Computed values

Q: What does MACE-MPA-0 (machine-learned potential) give for zinc-blende HgSe (F-43m) (+2.4% biaxial strain in the (111) plane, other dimensions held)?
A: The elastic strain energy is 10.31 meV/atom and the mean in-plane stress (negative in compression) is 2.140 GPa.

Task: estimate the PBEsol result for Cd₆S₄SeTe (#156).
Answer: heat of formation -0.55 eV/atom

Q: What does PBEsol give for Hg₃Sb (#47)?
A: The mean atomic volume is 24.4 Å³ per atom.

Task: estimate the LDA result for CaPb₃ (#221) (in the LaPb₃ lattice).
Answer: bulk modulus B_0 42 GPa

Q: What does RPBE give for FeCoNi (P3m1) (+1.2% shear strain between [0001] and [1-100])?
A: The near-Fermi-level density of states (DOS, window half-width ≈ 0.2 eV) is 1.201 states/eV per atom, the mean magnitude of the group velocity on the Fermi surface is 2.481 10⁵ m/s, the spin polarisation of the electronic states near the Fermi level is -72.74 % and the maximum atom-resolved spin moment is 2.562 μ_B.

As measured, NaBiS2 (alloy, Fm-3m) has a band gap of 1.4 eV (nanostructure, optical absorption).
Q: What does HSE06@PBE give for NaBiS₂ (#43)?
A: The calculated band gap E_g is 1.31 eV.

Task: estimate the MACE-MPA-0 (machine-learned potential) result for ScInSi₂O₇ (#5).
Answer: heat of formation -2.86 eV/atom

Task: estimate the AM05 result for Li₂RhScO₄ (#164) (in the Li₂RhAlO₄ lattice).
Answer: effective mass of electrons 0.84 m_e